| formula | symmetry | system | lab value | functional | remark | result |
|---|---|---|---|---|---|---|
| Ge1 N4 Si2 | P2₁/m | (010) facet, film thickness 4.4 Å | - | DFT-LDA | doubtful: it includes the strain energy of another functional's geometry | surface energy 2.98 J m-2 |
| cobalt blue (CoAl₂O₄) | - | Zn-on-Co substitution, 1 in every 4 substituted | CoAl2O4 (Fd-3m): band gap = 3.9 eV (powder, nanostructure, diffuse reflectance) | LDA+U | doubtful | calculated largest Eg near the Fermi energy 2.679 eV |
| Bi1 Sb1 Te3 | Cm | - | - | PBE+D3(BJ) | doubtful: the gap is so narrow that the bands may be crossed or inverted | calculated E_gap 0.09 eV |
| SnC | R3m | neutral Sn vacancy (site 4 of 4), 32-atom cell | - | GGA-PBEsol | - | DOS within ~0.4 eV of EF 0.220 states/eV per atom |
| NiAs-type PtSb | - | (112̄0) facet, film thickness 4.2 Å | - | SevenNet-0 (machine-learned potential) | - | surface energy 0.41 J m-2 |
| Ge2 Si1 Sn3 | P3m1 | - | - | GGA-PBE | - | bulk modulus 47 GPa |
| Re2 Ta1 | I4/mmm | (110) facet, film thickness 4.5 Å | - | GGA-PBE | doubtful: it includes the strain energy of another functional's geometry | surface energy 2.66 J m-2 |
| Bi2 Sb2 Se1 Te5 | C2/m | nanosheet, 3-layer stack | - | r2SCAN+rVV10 | - | CBM depth below vacuum 4.57 eV |